First-principles data

Au1 Cu1 Ru4 Sc6 (space group I4/mmm) | DFT (r2SCAN) | volume 17 Å3/atom
ytterbium(II) bromide (YbBr₂) (space group P3̄m1) | r²SCAN+D3(BJ) | volume 32 Å3/atom [lab value: YbBr2 (Pnnm): volume = 33.46 Å³/atom (diffraction)]
YInCO (space group R-3m) | SCAN+rVV10 | volume 16 Å3/atom
CdI2-type tin(IV) selenide, -0.75% biaxial strain in the (10-10) plane | HSE06+D3 | volume 27 Å3/atom [lab value: unstrained SnSe2 (P-3m1): volume = 25.73 Å³/atom (diffraction)]
As4 Lu3 Zr1 (space group Cmmm) | optB86b-vdW | volume 22 Å3/atom
Pb1 S1 Sr1 Te1 (space group R3m) | DFT (r2SCAN) | volume 32 Å3/atom
Co13 Ti3 (space group P6̄m2) | EAM (force field) | volume 12 Å3/atom
zinc(II) sulfide (ZnS) (space group P6₃mc), at 5 GPa | MACE-MPA-0 (machine-learned potential) | volume 19 Å3/atom [lab value: ZnS (16-layer polytype, P63mc) at ambient pressure: volume = 19.78 Å³/atom (diffraction)]
As3 Gd2 Hg2 Pt4 (space group I4₁/amd) | PBE+U | volume 21 Å3/atom
Cu1 F6 In1 Rb1 (space group P312) | DFT-PBEsol | volume 18 Å3/atom
As1 S4 Sc4 (space group C2/m) | DFT (LDA) | volume 19 Å3/atom
Mg4 Pd2 Y3 (space group C2/m) | DFT (r2SCAN) | volume 24 Å3/atom
Bi3 Cu2 P1 Sn2 (space group C2) | DFT (r2SCAN) | volume 29 Å3/atom
La2 Ni3 (space group Cmce), +1% uniaxial strain along [001] | DFT (LDA) | volume 18 Å3/atom [lab value: unstrained La2 Ni3 (Cmce): volume = 19.68 Å³/atom (diffraction)]
NbW4Mo (space group C2/m) | DFT-PBEsol | volume 16 Å3/atom
GaP (space group Pa-3) | GFN1-xTB (tight binding) | volume 21 Å3/atom [lab value: GaP (F-43m): volume = 20.24 Å³/atom (diffraction)]
Cu1 Ga2 P1 Se2 (space group I4̄m2) | DFT-PBEsol | volume 21 Å3/atom
Ag1 Cl6 Na2 Rh1 (space group Fm3̄m) | PET-OMAD-S (machine-learned potential) | volume 24 Å3/atom
Mg1 Ni2 Y1 (space group P6₃/mmc) | DFT (r2SCAN) | volume 17 Å3/atom
tricopper arsenide (Cu₃As) (space group Pm3̄n) | MS-PBEl | volume 13 Å3/atom [lab value: Cu3As (P-3c1): volume = 13.48 Å³/atom (diffraction)]
Fe2 Ni1 W1 (space group P4/mmm) | DFT-PBEsol | volume 11 Å3/atom
niobium monosulfide (NbS) (space group P6̄m2), -2% biaxial strain in the (10-10) plane | DFT (r2SCAN) | volume 15 Å3/atom [lab value: unstrained NbS (P-6m2): volume = 15.55 Å³/atom (diffraction)]
Cs6BiSbTe6 (space group R3m) | PET-OMAD-S (machine-learned potential) | volume 46 Å3/atom
yttrium monocarbide (YC) (space group Cmcm) | DFT (r2SCAN) | volume 16 Å3/atom